DFT results

## lead monoxide in Pbcm, #57
HSE06 results
mean atomic volume: 21.8 Å3/atom
measured: volume = 19.30 Å³/atom (diffraction)

## Cd7PbCl12F6 in P312, #149
r2SCAN results
magnetic moment: 0.00 μB per atom